crystal & space group & case & experiment & functional & calculated band gap [eV] \\
\hline
SiGe2 & C2221 & - & - & B1WC & 1.42 \\
RbAu2PSe4 & I222 & - & - & DD-r²SCANH+SOC & 2.68 \\
In3Ag2Co2Sb3 & P3m1 & - & - & HSEsol+SOC & 0.00 \\
N4Sc3Sn2 & R-3m & - & - & HSE06 & 0.00 \\
Br2Fr3H & P-3m1 & - & - & PBEsol+SOC & 2.37 \\
CdMg2Te4Zn & I-42m & (001) plane strained biaxially by +2% & - & PBEsol+D3(BJ) & 1.49 \\
AgCoPt4Ru2 & P4/mmm & - & - & HSE06 & 0.00 \\
Ba2CuFeO4 & C2/m & external pressure of 4.5 GPa & - & HISS & 3.51 \\
La2O6PtZn & R-3 & - & - & evGW0@PBEsol & 3.48 \\
HgMg2Te4Zn & R3m & - & - & vdW-DF-cx & 0.97 \\
cinnabar CdTe & P3121 & +1.2% shear strain between [11-20] and [0001] & unstrained CdTe (zincblende, F-43m): band gap 1.56 eV (300 K) & HSE12s & 1.12 \\
Al5Ir3Pt2 & P4/mmm & - & - & HSE06 & 0.00 \\
HfV2C2 & R-3m & +3% uniaxial strain along [11-20], other dimensions held & - & r²SCAN & 0.00 \\
Al5Co2NiPt2 & Amm2 & +1.2% uniaxial deformation along [010] & - & PBEsol+DMFT & 0.00 \\
C6H6S6 & P2_1/c & - & - & rVV10 & 2.11 \\
hexagonal close-packed elemental rhodium & - & - & Rh (phase not stated): band gap 0 eV (a metal, no gap) & HSE06 & 0.00 \\
Co2Pt3 & Cmmm & - & - & r²SCAN & 0.00 \\
CrN6TaW4 & P-6m2 & - & - & r²SCAN & 0.00 \\
BiTa2Ti & Cmcm & constrained to the Hf2TiBi lattice & - & SOGGA11 & 0.00 \\
CO8Rb3Ta & Cm & - & - & DD-r²SCANH & 8.39 \\
CaO8Sc4Sr & Amm2 & - & - & r²SCAN & 3.29 \\
InPd6 & R-3 & constrained to the Au6In lattice & - & HSE06 & 0.00 \\
butter of arsenic & R-3 & external pressure of 8 GPa & - & TASK & 3.90 \\
AuNiS2 & P2/c & - & - & HSE06 & 0.00 \\
stannic sulfide & R-3m & external pressure of 2 GPa & SnS2 (P-3m1) at ambient pressure: band gap 2.14 eV (300 K, optical absorption) & TM & 1.34 \\
HfSi8Ti2Zr & Pm & (100) plane strained biaxially by -1.6% & - & optB88-vdW & 0.00 \\
Ag2AlTi & P4/mmm & - & - & HISS & 0.00 \\
AsCa2MgN & P4/mmm & - & - & optB86b-vdW & 0.00 \\
CaO5Pb2 & C2/c & - & - & DD-PBE0 & 1.73 \\
F6GaK2Li & Fm-3m & - & - & GLLB-SC & 11.04 \\
CGeY3 & Pm-3m & constrained to the Y3SnC lattice & - & TM & 0.00 \\
BrTe & C2/m & shear strain of +1.12% between the [010] and [100] directions & - & HSE06@PBE & 1.40 \\